N12 run on ScNi₇O₁₂ in Im3̄ (remark: doubtful) finished: E_f = -0.98 eV atom⁻¹
PET-OMat-S (machine-learned potential) run on uranium antimonide (USb) in P6₃/mmc, input structure: wurtzite (B4) finished: E_f = 0.26 eV atom⁻¹ [measured: USb (Fm-3m): formation enthalpy = -138.1 kJ/mol, or -0.7155 eV/atom (298.15 K, National Bureau of Standards selected thermochemical value)]
MS-PBEl run on MgHf₃Pt₂ in P4/mmm finished: E_f = -0.64 eV atom⁻¹
TM run on Ca2Au2AsSb in P3m1 (remark: doubtful: it includes the strain energy of another functional's geometry) finished: E_f = -0.78 eV atom⁻¹
SevenNet-0 (machine-learned potential) run on InGa₃O₆ in Cm finished: E_f = -1.74 eV atom⁻¹
PET-MAD-S 1.6+D3(BJ) (machine-learned potential) run on Mg₂Hg₄SSe₅ in P3m1 finished: E_f = -0.66 eV atom⁻¹
PBEsol run on Ba₃O in Cmme finished: E_f = -1.25 eV atom⁻¹
PBEsol run on Co₃Ni₅Ge₄ in P3m1 finished: E_f = -0.28 eV atom⁻¹